First-principles data

| compound | space group | case | method | remark | result | experiment |
|---|---|---|---|---|---|---|
| WMoIrPt | Pmm2 | +2% uniaxial strain along [001] | MACE-MPA-0 (machine-learned potential) | - | volume 15.3 Å³/atom | - |
| PbTiBr6 | - | 2D form, uniaxial strain of +3.2% parallel to the shortest primitive vector | LDA | doubtful | CBM effective mass 2.16 mₑ | - |
| cubic perovskite CsCdF3 | Pm-3m | +2.4% uniaxial strain along [001] | PBE | - | ΔE vs. the undeformed cell 2.235 meV per atom; σ (uniaxial, tension positive) 1.495 GPa | - |
| 15R-silicon carbide | R3m, #160 | (0001) plane strained biaxially by +1.2% | PBEsol | - | static ε_r 10.7 | unstrained SiC (15R, R3m): static permittivity = 9.7 (in the basal plane) |
| TiPtS4 | P-3m1 | - | LDA | - | N(E) within ~0.2 eV of E_F 0.214 states/eV per atom | - |
| cubic LiAg3O2 | Pn-3m, #224 | - | r²SCAN | - | heat of formation -0.31 eV per atom | - |
| orthorhombic CsScSeTe | Fmmm, #69 | in the unit cell of CsAlSeTe | PBEsol | - | CBM effective mass 0.87 mₑ | - |
| trigonal SnGe2SeTe2 | P3m1, #156 | - | MACE-MPA-0 (machine-learned potential) | - | heat of formation -0.22 eV per atom | - |
| HfTaSe4 | - | 2D form, +3% in-plane biaxial strain | PBE | without LO-TO splitting | highest phonon wavenumber at q = 0 (without LO–TO splitting) 227 cm^-1 | - |
| monoclinic Pt3S2Se4 | C2/m, #12 | ε_[010] = -2.4%, uniaxial | rev-vdW-DF2 | - | unit-cell edge length a 12.29 angstrom; unit-cell parameter b 3.619 angstrom; lattice parameter c 8.196 angstrom; theoretical density 8.846 g cm⁻³; mean nearest-neighbour distance 2.459 angstrom; minimum first-shell coordination distance d_min of S 2.409 angstrom | - |
| Al2SeS | R3m | at 6 GPa | PET-OMat-S+D3(BJ) (machine-learned potential) | - | volume 20.3 Å³/atom | - |
| Pt3Cu5 | P2/m | - | EAM (force field) | - | lowest ω_opt(Γ) (< 0 if imaginary) 48.87 cm^-1 | - |
| zirconium disulfide | - | 2D form | PBE | - | ionization potential (IP) 6.46 eV | - |
| GeSe | - | sheet, +3% biaxial strain in its plane | PBEsol | - | ionization potential (IP) 4.78 eV | - |
| orthorhombic ordered In0.5Ga0.5Te | I222, #23 | (010) plane strained biaxially by +2% | r2SCAN+SOC | - | volume 31.8 Å³/atom | - |
| aluminum nitride | - | ε_[11-20] = +1.6%, uniaxial | PET-OMAD-S (machine-learned potential) | - | ΔE vs. the undeformed cell 2.527 meV per atom; σ (uniaxial, tension positive) 4.729 GPa | - |
| MgSnS2 | - | 2D form | HSE06@PBE | doubtful | ionization potential (IP) 6.61 eV | - |
| BaCrOF4 | Fdd2 | - | r²SCAN | - | maximum site-projected spin moment 2.080 μ_B | - |
| tetragonal GeSb2Se2Te2 | I-4m2, #119 | pressure: 1 GPa | r²SCAN | - | unit-cell edge length a 5.896 angstrom; lattice parameter c 11.24 angstrom; theoretical density 6.196 g cm⁻³; mean nearest-neighbour distance 2.862 angstrom; minimum first-shell coordination distance d_min of Se 2.776 angstrom; maximum first-shell bond length around selenium 2.948 angstrom | - |
| rhombohedral Hf3NbN4 | R-3m, #166 | - | rVV10 | doubtful: it includes the strain energy of another functional's geometry | heat of formation -1.59 eV per atom | - |
| tetragonal CaMgNb2P4 | P4/mmm, #123 | - | PBE | without LO-TO splitting | highest phonon wavenumber at q = 0 (without LO–TO splitting) 445 cm^-1 | - |
| rhombohedral magnesium tin nitride | R3m, #160 | - | PBEsol | - | bulk modulus B_0 122 GPa | - |
| rhombohedral IGZO | R3m, #160 | (0001) plane strained biaxially by -1.5% | PBE | - | CBM effective mass 0.19 mₑ | unstrained InGaZnO4 (R-3m): electron mass = 0.2 m_e (Seebeck coefficient against carrier density) |
| hexagonal TiNbN2 | P-6m2, #187 | - | LDA | - | net magnetic moment μ 0.00 Bohr magnetons per atom | - |
| monoclinic Ti8CN3 | P2/m, #10 | - | r²SCAN | - | volume 12.5 Å³/atom | - |
| rhombohedral AuSbS2 | R-3m, #166 | - | PET-OMAD-S (machine-learned potential) | - | bulk modulus B_0 90 GPa | - |
| cubic ordered Sr0.25Ca0.75F2 | Pm-3m, #221 | ε_[111] = +2%, uniaxial | PBEsol | - | ΔE vs. the undeformed cell 1.209 meV per atom; σ (uniaxial, tension positive) 1.599 GPa | - |
| cubic Cr4GaS8 | F-43m, #216 | in the unit cell of V4GaS8 | PBE | doubtful | N(E) within ~0.4 eV of E_F 0.315 states/eV per atom; spin polarization near E_F 78.87 % | - |
| ThCr2Si2-type BaZn2P2 | - | - | RPBE | doubtful | N(E) within ~0.2 eV of E_F 0.032 states/eV per atom | - |
| monoclinic ordered Ta0.5Nb0.5W | C2/m, #12 | - | PBEsol | - | N(E) within ~0.2 eV of E_F 0.678 states/eV per atom; ⟨v_F⟩ 6.600 10⁵ m/s; isotropically averaged Drude plasma energy 7.940 eV; (ρλ)_avg over directions 6.588 10⁻¹⁶ Ω m² | - |
| rhombohedral zinc metastannate | R32, #155 | - | PBE0@PBE | - | computed lowest direct bandgap 3.778 eV | ZnSnO3 (R-3): band gap = 3.7 eV (powder, optical absorption) |
| cubic perovskite lead metastannate | Pm-3m, #221 | - | vdW-DF | - | VRH shear modulus G 77.95 GPa; isotropic Young's modulus in the Voigt–Reuss–Hill (VRH) scheme 194.9 GPa; second-order elastic constant C11 242.6 GPa; second-order elastic constant C12 73.74 GPa; second-order elastic constant C44 73.89 GPa | - |